monoclinic Al2 N4 Sc1 Y1 (P2/m) | GGA-PBEsol (remark: doubtful) | static dielectric constant: 37.3
Sn3In2O6 (I4/mmm), on the lattice of Pb3In2O6 | HSE | theoretical smallest direct gap: 0.862 eV
Hf2CSi (Pmmn), at 3 GPa | r²SCAN | lattice constant a: 3.245 Å | lattice constant b: 5.074 Å | lattice constant c: 7.470 Å | density: 10.72 g/cm³ | mean distance to the nearest neighbour: 2.335 Å
monoclinic ordered GeS0.5Se0.5 (P21/m), uniaxially strained by +1.5% along [010] | GLLB-SC | electron effective mass: 0.27 m_e
monoclinic Cu1 Ni1 Rh2 (Cm), +1.5% strain along the [100] axis, no transverse cell relaxation | PET-OMat-S (machine-learned potential) | energy relative to the unstrained cell: 2.538 meV/atom | uniaxial stress, positive in tension: 4.131 GPa
NaScTe2 (I4/mcm), at 1 GPa | r²SCAN | hole mass (harmonic mean over directions): 0.571 m_e
tetragonal Al2 Au2 Th1 (P4/nmm) | GGA-PBEsol (remark: without LO-TO splitting) | highest zone-center phonon: 348 cm-1
Sb2 Se1 Te2, 2D sheet | GGA-PBEsol | lattice constant a: 4.145 Å | mean distance to the nearest neighbour: 2.930 Å | height between the outermost atoms: 7.215 Å
trigonal Al2 N1 P1 (P3m1) | GGA-PBEsol | bulk modulus: 117 GPa
Mo3C2P (R32), -1% biaxial strain in the (0001) plane | GGA-PBE | theoretical band gap: 0.00 eV
trigonal F6 Mg2 Sr1 (P-3m1) | SevenNet-l3i5 (machine-learned potential) (remark: without LO-TO splitting) | highest zone-center phonon: 484 cm-1
Si (Pm-3m), +1% biaxial strain in the (111) plane | LDA | volume: 15.8 Å³/atom [experiment: unstrained Si (Fd-3m): volume = 20.02 Å³/atom (298 K, diffraction)]
rhombohedral S1 Se5 Sn3 (R3), (0001)-plane biaxial strain: +1.5%, cell clamped out of plane | PBE+D3(BJ) | energy relative to the unstrained cell: 4.478 meV/atom | mean in-plane stress, positive in tension: 1.882 GPa
Cu2TeBr2 (Pmmm) | rev-vdW-DF2 | volume: 29.7 Å³/atom
rhombohedral Bi2 Ge1 Sn1 Te5 (R3m), (0001) biaxial strain, ε = -1.5% | rev-vdW-DF2 | lattice constant a: 4.287 Å | lattice constant c: 55.18 Å | density: 7.077 g/cm³ | mean distance to the nearest neighbour: 3.015 Å | shortest distance from Ge to its first shell of neighbours: 2.858 Å | longest distance from Ge to its first shell of neighbours: 3.235 Å
monoclinic Ga4 Ge1 O8 (C2/m), keeping the In4GeO8 lattice | GGA-PBE (remark: doubtful) | hole mass (harmonic mean over directions): 2.982 m_e
trigonal ordered MoS1.75Se0.25 (P3m1), (0001) biaxial strain, ε = -0.5% | PBE+D3(BJ) | volume: 17.4 Å³/atom
trigonal C1 Fe2 N1 Ti4 (P-3m1) | SevenNet-0 (machine-learned potential) (remark: without LO-TO splitting) | highest zone-center phonon: 545 cm-1
orthorhombic ordered Ta0.125Nb0.875N (Fmm2) | GGA-PBEsol | formation energy: -1.38 eV/atom
tetragonal Fe3 Ni3 Pt2 (P4mm) | rSCAN | density of states within about 0.2 eV of the Fermi level: 0.646 states/eV per atom | spin polarisation near the Fermi level: -54.88 % | largest spin moment on one atom: 3.138 μB
KNbO3 (Pm-3m), +1.2% uniaxial strain along [111] | GW (G0W0 from PBE) | theoretical smallest direct gap: 3.042 eV
monoclinic Hg2 I1 O1 (C2/c), uniaxially strained by -0.8% along [100] | LDA | theoretical smallest direct gap: 1.010 eV
tetragonal Ga3 P1 Sb2 (I4/mmm) | LDA | density of states within about 0.2 eV of the Fermi level: 0.485 states/eV per atom
rhombohedral silver orthoborate (Ag3BO3) (R32), uniaxially strained by +1.2% along [0001] | GGA-PBEsol | volume: 12.9 Å³/atom [experiment: unstrained Ag3BO3 (R32): volume = 13.59 Å³/atom (diffraction)]